r2SCAN run on RbSe2 (space group I4/mmm) finished: DOS near EF (about ±0.2 eV) = 0.993 states/eV per atom, mean magnitude of the group velocity on the Fermi surface = 2.905 10⁵ m/s, ħω_p (directional average) = 2.875 eV, intraband plasma frequency ωp (E ∥ ab) = 1.996 eV, free-carrier plasma energy in the c direction = 4.103 eV, direction-averaged ρλ = 19.98 10⁻¹⁶ Ω m²
PET-OMAD-S (machine-learned potential) run on omega-phase titanium, at a pressure of 3 GPa finished: V/N = 16 A^3/atom; vs measured: Ti (P63/mmc) at ambient pressure: volume 17.64 Å³/atom (diffraction)